DFT results

TaBGe2 (P3m1, no. 156) by PET-OMat-S (machine-learned potential) → modulus of rigidity (Hill average) 35.14 GPa, Young's modulus (Voigt–Reuss–Hill average) 93.72 GPa, C11 145.9 GPa, C12 97.21 GPa, C13 36.46 GPa, C33 212.0 GPa
HgAg3 (Pm-3m) by r2SCAN+rVV10 → density of states N(E) averaged over approximately E_F ± 0.2 eV 0.261 states/eV per atom, Fermi velocity averaged over the Fermi surface 12.61 10⁵ m/s
Ga4TeSeS2 (Pm) by PBEsol → average Ga-site bond length (4 nearest neighbors) 2.444 Å
NaCl-type cesium bromide by PBEsol → ε(0) 6; vs measured: CsBr (Pm-3m): static permittivity 6.5